Computed values

1. ordered Sn0.25Ge0.75S0.25Se0.75 (space group Pm): GW (G0W0 from PBE) computed band gap 0.87 eV
2. ordered Hf0.5Ti0.5WMo (space group Imm2): GGA-PBEsol longest distance from W to its first shell of neighbours 2.651 Å
3. hexagonal close-packed iridium, -1.5% biaxial strain in the (11-20) plane: GGA-PBE volume 14.3 Å³/atom; vs measured: unstrained Ir (Fm-3m): volume = 14.15 Å³/atom (diffraction)
4. Ca2TiMoO6 (space group Fm-3m): LDA density of states within about 0.2 eV of the Fermi level 0.326 states/eV per atom
5. antimony(III) sulfide (Sb2S3), sheet, -1% biaxial strain in its plane: GGA-PBE energy relative to the unstrained cell 1.291 meV/atom, mean in-plane stress, positive in tension -0.524 N/m
6. NaRbCO3 (space group P3m1), -0.5% uniaxial strain along [0001]: r2SCAN+D4 computed band gap 3.52 eV
7. mercuric sulfide (HgS) (space group P63mc), +2.25% biaxial strain in the (0001) plane, other dimensions held: Stillinger-Weber (force field) lowest optical phonon at the zone centre (negative if imaginary) 38.11 cm⁻¹
8. PbMgLi2 (space group Fm-3m): PET-MAD-S 1.6 (machine-learned potential) lowest optical phonon at the zone centre (negative if imaginary) 129.5 cm⁻¹
9. Mo3SSe5 (space group P3m1): PW91 computed band gap 0.00 eV
10. ordered In0.6Ga0.4As0.2Sb0.8 (space group R3m), -0.8% biaxial strain in the (0001) plane: vdW-DF-cx volume 31.7 Å³/atom
11. TiMoSe3Te (space group P21/m), -1% uniaxial strain along [100]: rev-vdW-DF2 lattice constant a 6.148 Å, lattice constant b 3.452 Å, density 6.340 g/cm³, mean distance to the nearest neighbour 2.581 Å, shortest distance from Se to its first shell of neighbours 2.519 Å, longest distance from Se to its first shell of neighbours 2.569 Å
12. Be4ReGa (space group F-43m): GGA-PBE density of states within about 0.2 eV of the Fermi level 0.539 states/eV per atom